First-principles data

HfZr₂TiO₈ in Pm | MACE-MPA-0 (machine-learned potential) | cell volume per atom 20.5 Å3/atom
MgZn₃Ge₂Si₂N₈ in P1 | PET-OMat-S (machine-learned potential) | cell volume per atom 11.2 Å3/atom
ordered Ti₀.₅Zr₀.₅O₂ in P2₁/c | PBE | cell volume per atom 11.8 Å3/atom
chalcopyrite CdSiAs₂ | WC | cell volume per atom 24.2 Å3/atom
In₆Al₂Sb₅As₃ in C2 | PBE | cell volume per atom 32.2 Å3/atom
beta-Si₃N₄ | PET-MAD-S 1.6 (machine-learned potential) | cell volume per atom 10.4 Å3/atom [experiment: volume 10.42 Å³/atom (diffraction)]
MgGeP2 in I-42d | CHGNet 0.3.0 (machine-learned potential) | cell volume per atom 22.6 Å3/atom
Hf₃Zr₂S₉Se in Cm | PET-OMat-S+D3(BJ) (machine-learned potential) | cell volume per atom 22.0 Å3/atom
CsYAg₈ in C2/m | PBE | cell volume per atom 28.2 Å3/atom
Ga₄P₃N in P4̄3m | PBE | cell volume per atom 18.3 Å3/atom
Cu₂Sb in P4/nmm | PET-OMat-S (machine-learned potential) | cell volume per atom 16.5 Å3/atom [experiment: volume 16.28 Å³/atom (diffraction)]
Al₅InP₄As₂ in Cm | PBE+D3 | cell volume per atom 22.3 Å3/atom
EuTiO₃ in I4/mcm | r2SCAN | cell volume per atom 11.8 Å3/atom [experiment: EuTiO3 (Pm-3m): volume 11.91 Å³/atom (diffraction)]
In5AlAs2Sb4 in Pm | PET-OMAD-S (machine-learned potential) | cell volume per atom 31.4 Å3/atom
Y2InN3 in P4/mmm | r²SCAN+rVV10 | cell volume per atom 14.0 Å3/atom
β-HfNI | LDA | cell volume per atom 19.7 Å3/atom
1T-HfSe2 in P-3m1 | PBE+D3(BJ) | cell volume per atom 24.2 Å3/atom
rock-salt MgS in Fm-3m | BLYP | cell volume per atom 18.8 Å3/atom [experiment: volume 17.61 Å³/atom (diffraction)]
Ga₂AlInSb₄ in Pm | MACE-MPA-0 (machine-learned potential) | cell volume per atom 31.3 Å3/atom
InGa3O6 in Cm | PBE | cell volume per atom 11.9 Å3/atom
CoZnTe₂ in P3̄m1 | PBEsol | cell volume per atom 19.6 Å3/atom
CoPt₂Ni in Pmmm | PBE | cell volume per atom 13.4 Å3/atom
RbGa3 in I-4m2 | PET-OMat-S (machine-learned potential) | cell volume per atom 26.0 Å3/atom
Hf₂Nb₄B₅ in C2 | PET-OMat-S (machine-learned potential) | cell volume per atom 13.9 Å3/atom